{"formula": "chalcopyrite AgInSe2", "sg": "I-42d", "xc": "MACE-MPA-0 (machine-learned potential)", "min. optical phonon freq. at Γ (imag. as negative) [cm⁻¹]": 27.53}
{"formula": "Cu2GaScSe4", "sg": "I-4", "xc": "HSEsol", "theoretical lowest direct bandgap [eV]": 2.162}
{"formula": "Rb4Cr2O5", "sg": "Cm", "xc": "PBE+U", "a-axis lattice constant [Å]": 10.40, "lattice constant b [Å]": 6.743, "c [Å]": 8.005, "lattice parameter β (conventional cell) [deg]": 106.5}
{"formula": "NaLaSn2O6", "sg": "Amm2", "xc": "SevenNet-0 (machine-learned potential)", "atomic volume [Å³/atom]": 13.7}
{"formula": "CoNiGeSi", "sg": "P21", "xc": "DFT-PBE", "atomic volume [Å³/atom]": 12.0}
{"formula": "Zr2N2O", "sg": "P1", "xc": "DFT-PBEsol", "effective mass of electrons [m_0]": 0.90}
{"formula": "Ga2AlN3", "sg": "P63mc", "xc": "DFT-PBEsol", "a-axis lattice constant [Å]": 3.159, "c [Å]": 15.39, "ρ [g/cm³]": 5.207, "average nearest-neighbor distance ⟨dNN⟩ [Å]": 1.919}
{"formula": "scandium niobate (ScNbO4)", "sg": "P-4m2", "case": "under 16 GPa", "xc": "DFT-PBE", "theoretical bandgap [eV]": 1.83, "measured": "ScNbO4 (monoclinic wolframite-type, P2/c) at ambient pressure: band gap = 4.8 eV (powder, UV-vis diffuse reflectance)"}
{"formula": "Co3Ag3Sn2", "sg": "Pmm2", "xc": "SCAN", "electronic DOS in a window of about ±0.2 eV centered on the Fermi energy [states/eV per atom]": 0.499, "electron spin polarization in an energy window around EF [%]": -40.41, "largest single-site spin moment (m_max) [μ_B]": 1.840}
{"formula": "SnGeSi2O8", "sg": "Pmmm", "xc": "MACE-MPA-0 (machine-learned potential)", "remark": "without LO-TO splitting", "highest-frequency Γ mode without LO–TO splitting [cm⁻¹]": 883}
{"formula": "LuIn2GaO6", "sg": "R3", "case": "on the lattice of ScIn2GaO6", "xc": "vdW-DF", "theoretical lowest direct bandgap [eV]": 1.974}
{"formula": "sodium niobate (NaNbO3)", "sg": "Amm2", "xc": "DFT-PBE", "effective mass of electrons [m_0]": 0.50}